1. Ni₂PdCoFe₆ (P4mm), Fe-site Ga (Ga_{Fe}) (site 6 of 6), 16.7% Ga: PBEsol N(E) within ~0.4 eV of E_F 0.890 states/eV per atom, spin polarisation near the Fermi level -34.44 %, total spin moment m_s of the cell 15.07 μB, highest spin magnetic moment among all atomic sites 2.716 μB
2. zinc-blende GaN (F-43m), (110) surface, 20.7 Å film: PET-OMat-S (machine-learned potential) specific surface energy 1.76 J/m²
3. β-silicon nitride: PET-OMat-S+D3(BJ) (machine-learned potential) E_f -1.28 eV per atom; vs experimental value: formation enthalpy -828 kJ/mol, or -1.226 eV/atom (powder, 298.15 K, fluorine combustion calorimetry)
4. CoVSi(1 0 0) surface (Pnma), 5.9 Å film: BLYP workfunction 4.43 eV
5. Si₂CGe (P-4m2), neutral Ge vacancy (V_{Ge}), 32-atom cell, from the pure elements: PBE (remark: doubtful: it includes the strain energy of another functional's geometry) ΔE_f -2.26 eV
6. MnP-type cobalt arsenide(0 1 0) surface, 5.1 Å film: PBEsol ⟨d_NN⟩ 2.235 angstrom, slab thickness d between the centres of the outermost atoms 3.508 angstrom, shortest interatomic distance d_min 2.215 angstrom
7. La4BiSb (I4mm): PBE bulk modulus K 49 GPa
8. rutile manganese(II) fluoride (P4₂/mnm), neutral Mn vacancy (V_{Mn}), 24-atom cell: r2SCAN (remark: doubtful: the moment doesn't fit the electron count, so bands are partly filled on this k-mesh) total spin moment m_s of the cell 3.39 μB, highest spin magnetic moment among all atomic sites 4.243 μB
9. Mo₂W(0 0 1) surface (Fmmm), 20.0 Å film: LDA workfunction 4.51 eV
10. InGaSb2 (Cm), Zn substituting for Ga (6-fold site), 1 in 8: PBEsol N(E) within ~0.4 eV of E_F 0.386 states/eV per atom
11. MoSeS (C2/m), sheet, 2 layers: PBE+D3(BJ) cleaving energy 0.56 J/m²
12. zinc-blende ZnS, Zn-site Cu (Cu_{Zn}), 12.5% Cu: r2SCAN lattice parameter a 5.362 angstrom, average bond length at the dopant site (4 nearest neighbors) 2.287 angstrom, atomic volume change ΔΩ/Ω_0 -1.524 %
13. L10 iron platinum(1 0 1) surface, 6.5 Å film: PBEsol ⟨d_NN⟩ 2.609 angstrom, slab thickness d between the centres of the outermost atoms 4.292 angstrom, shortest interatomic distance d_min 2.607 angstrom
14. fluorite-type strontium chloride: PBE mean atomic volume 29.6 Å³/atom; vs experimental value: volume 28.30 Å³/atom (diffraction)
15. aluminum antimonide (AlSb), (1 1 0) slab, 6.6 Å film: r2SCAN calculated band-gap energy 0.29 eV; vs experimental value: bulk AlSb (F-43m): band gap 1.6 eV
16. GaBSb₂ (R3m): PBEsol lattice parameter a 3.994 angstrom, unit-cell parameter c 19.97 angstrom
17. TiNbO₄ (Cmmm): PET-MAD-S 1.6 (machine-learned potential) mean atomic volume 11.1 Å³/atom
18. In4P3Sb (P-43m), neutral In vacancy, 32-atom cell, from the pure elements: SevenNet-l3i5 (machine-learned potential) ΔE_f 1.89 eV
19. Ag₂Mg (Fd-3m): LDA N(E) within ~0.4 eV of E_F 0.393 states/eV per atom
20. rock-salt CaO (Fm-3m), (110) surface, 10.2 Å film: PBE0@PBE electron affinity χ 0.96 eV; vs experimental value: CaO (Fm-3m): electron affinity 0.8 eV (approximate)
21. β-magnesium chloride, 2D sheet, 3 layers: PBE0 calculated band-gap energy 7.72 eV; vs experimental value: bulk MgCl2 (R-3m): band gap 9.2 eV
22. SnGeSe₄ (P2/m): optB86b-vdW (remark: doubtful: it includes the strain energy of another functional's geometry) E_f -0.22 eV per atom
23. cubic Heusler GaMn₃(1 1 0) surface, 4.0 Å film: SevenNet-0 (machine-learned potential) (remark: not the ground state) specific surface energy 1.67 J/m²
24. NbVO₅ (P2/m): revPBE+U electron effective mass 1.27 m_e
25. SnGeO4 (Cmmm): WC calculated band-gap energy 0.92 eV
26. CdZn2S2Se (I-4m2): PET-MAD-S 1.6 (machine-learned potential) mean atomic volume 22.5 Å³/atom
27. SnZrHf₂Pb₄O₁₂ (Amm2): PBEsol0 (remark: doubtful: it includes the strain energy of another functional's geometry) ΔE_mix vs. Pmm2 Pb₂HfZrO₆ and Pmm2 Pb₂HfSnO₆ -5.392 meV/atom
28. nickel carbonate (NiCO₃) (R-3c), O-site N (N_{O}), 8.33% N: PBE (remark: not the ground state) calculated E_gap (HOMO-LUMO) 0.091 eV
29. AlBNSb(11-20) surface (R3m), 6.8 Å film: LDA (remark: doubtful: it includes the strain energy of another functional's geometry) specific surface energy 0.68 J/m²
30. manganese selenide (MnSe) (R-3m), Mn-site Fe (Fe_{Mn}), 1 in 14: SevenNet-0 (machine-learned potential) energy of substitution 1.34 eV
31. MoW₂Si₆ (C222): LDA mean atomic volume 13.1 Å³/atom
32. MoVN₂ (P3m1), vanadium-site Fe (Fe_{V}) (site 1 of 2), 12.5% Fe: PBEsol lattice parameter a 2.784 angstrom, unit-cell parameter c 10.89 angstrom, average bond length at the dopant site (6 nearest neighbors) 2.103 angstrom, atomic volume change ΔΩ/Ω_0 0.020 %